We ran DFT-PBEsol on ordered TiSi₀.₅Ge₀.₅ (space group C2/m, monoclinic) (+2% (001) biaxial strain) and found that its length of lattice vector a is 5.779 angstrom, its b lattice parameter is 7.687 angstrom, its length of lattice vector c is 2.798 angstrom, its volumetric mass density is 5.350 g/cm^3, its mean nearest-neighbour distance is 2.636 angstrom and its shortest Ge–X distance (X in the first shell) is 2.636 angstrom.
When ceria (CeO₂) (space group Fm-3m, cubic) is calculated with DFT (LDA), the length of lattice vector a is 5.363 angstrom, the volumetric mass density is 7.412 g/cm^3, the mean nearest-neighbour distance is 2.322 angstrom and the shortest Ce nearest-neighbor distance is 2.322 angstrom. Measurements on CeO2 (Fm-3m) find a = 5.407 Å (298 K, diffraction) and a density of 7.216 g/cm³ (fluorite, 299 K, X-ray density).
When intermetallic Ag₂Cu₂Al (space group R3m, rhombohedral) (-0.8% (0001) biaxial strain) is calculated with DFT-PBEsol, the length of lattice vector a is 2.758 angstrom, the length of lattice vector c is 32.47 angstrom, the volumetric mass density is 8.614 g/cm^3, the mean nearest-neighbour distance is 2.605 angstrom, the shortest Cu–X distance (X in the first shell) is 2.508 angstrom and the longest center-to-vertex distance in the Cu coordination polyhedron is 2.758 angstrom.
We ran DFT-PBEsol on Cu3PAs (space group P-6m2) and found that its length of lattice vector a is 3.792 angstrom, its length of lattice vector c is 6.738 angstrom, its volumetric mass density is 5.868 g/cm^3, its mean nearest-neighbour distance is 2.247 angstrom, its shortest As–X distance (X in the first shell) is 2.488 angstrom and its longest center-to-vertex distance in the As coordination polyhedron is 2.488 angstrom.
We ran DFT-PBEsol on SnGe3Te4 (space group Cm) (-1.2% biaxial strain in the (001) plane) and found that its length of lattice vector a is 7.353 angstrom, its b lattice parameter is 4.169 angstrom, its length of lattice vector c is 14.40 angstrom, its volumetric mass density is 6.478 g/cm^3, its mean nearest-neighbour distance is 2.871 angstrom and its shortest Ge–X distance (X in the first shell) is 2.833 angstrom.
When titanium platinum nickel germanide (Ti₂PtNiGe₂) (space group P-4m2, tetragonal) is calculated with DFT-r2SCAN, the length of lattice vector a is 4.073 angstrom, the length of lattice vector c is 5.864 angstrom, the volumetric mass density is 8.448 g/cm^3 and the mean nearest-neighbour distance is 2.476 angstrom.
We ran DFT-PBE on GaAlNAs (space group P3m1, trigonal) and found that its length of lattice vector a is 3.620 angstrom, its length of lattice vector c is 6.033 angstrom, its volumetric mass density is 4.503 g/cm^3, its mean nearest-neighbour distance is 2.078 angstrom, its shortest As–X distance (X in the first shell) is 2.373 angstrom and its longest center-to-vertex distance in the As coordination polyhedron is 2.474 angstrom.
When a 2D slab of ZrSeTe is calculated with DFT-PBEsol, the length of lattice vector a is 3.812 angstrom, the mean nearest-neighbour distance is 2.737 angstrom, the separation of the outermost nuclei along the surface normal is 3.376 angstrom, the shortest Te–X distance (X in the first shell) is 2.901 angstrom and the longest center-to-vertex distance in the Te coordination polyhedron is 2.901 angstrom.
We ran DFT-PBE on intermetallic CoAuIn₂ (space group Cmmm, orthorhombic) and found that its length of lattice vector a is 5.537 angstrom, its b lattice parameter is 9.618 angstrom, its length of lattice vector c is 9.276 angstrom, its volumetric mass density is 9.792 g/cm^3, its mean nearest-neighbour distance is 2.766 angstrom and its shortest Au–X distance (X in the first shell) is 2.769 angstrom.
When SbFeO2F2 (space group C2/c) (+1% biaxial strain in the (100) plane) is calculated with DFT-r2SCAN, the length of lattice vector a is 11.82 angstrom, the b lattice parameter is 5.027 angstrom, the length of lattice vector c is 5.545 angstrom, the volumetric mass density is 5.137 g/cm^3, the mean nearest-neighbour distance is 1.966 angstrom and the shortest F–X distance (X in the first shell) is 1.984 angstrom. Experimentally, SbFeO2F2 (C2/c) has a = 11.913, b = 4.96, c = 5.5 Å (single crystal, 293 K, single-crystal X-ray diffraction, on the paper's own axes).
When Hf₂Zr₃CN₄ (space group R-3m, rhombohedral) (-1% (0001) biaxial strain) is calculated with DFT-r2SCAN, the length of lattice vector a is 3.209 angstrom, the length of lattice vector c is 40.00 angstrom, the volumetric mass density is 9.758 g/cm^3, the mean nearest-neighbour distance is 2.276 angstrom, the shortest N–X distance (X in the first shell) is 2.275 angstrom and the longest center-to-vertex distance in the N coordination polyhedron is 2.298 angstrom.
When SiSn (space group Pmma) (+0.75% biaxial strain in the (001) plane) is calculated with DFT-PBE, the length of lattice vector a is 4.242 angstrom, the b lattice parameter is 4.333 angstrom, the length of lattice vector c is 6.084 angstrom, the volumetric mass density is 4.360 g/cm^3, the mean nearest-neighbour distance is 2.550 angstrom and the shortest Sn–X distance (X in the first shell) is 2.633 angstrom.
When intermetallic Ca₃Co₃In (space group Pm, monoclinic) is calculated with DFT-PBE, the length of lattice vector a is 9.243 angstrom, the b lattice parameter is 3.961 angstrom, the length of lattice vector c is 16.58 angstrom and the angle between the a and c axes of the conventional cell is 90.00 °.
When La2CoHfO6 (space group P4/mmm) is calculated with DFT-PBEsol, the length of lattice vector a is 3.975 angstrom, the length of lattice vector c is 7.837 angstrom, the volumetric mass density is 8.196 g/cm^3 and the mean nearest-neighbour distance is 2.080 angstrom.
We ran DFT-PBEsol on TiSi₂O₆ (space group C222, orthorhombic) and found that its length of lattice vector a is 5.155 angstrom, its b lattice parameter is 9.434 angstrom, its length of lattice vector c is 5.826 angstrom, its volumetric mass density is 2.344 g/cm^3 and its mean nearest-neighbour distance is 1.643 angstrom.
We ran DFT-PBE on ordered W₀.₇₅Mo₀.₂₅O₃ (space group P4, tetragonal) (-1% [001] uniaxial strain) and found that its length of lattice vector a is 5.318 angstrom, its length of lattice vector c is 7.969 angstrom, its volumetric mass density is 6.186 g/cm^3, its mean nearest-neighbour distance is 1.833 angstrom, its shortest Mo–X distance (X in the first shell) is 1.734 angstrom and its longest center-to-vertex distance in the Mo coordination polyhedron is 1.907 angstrom.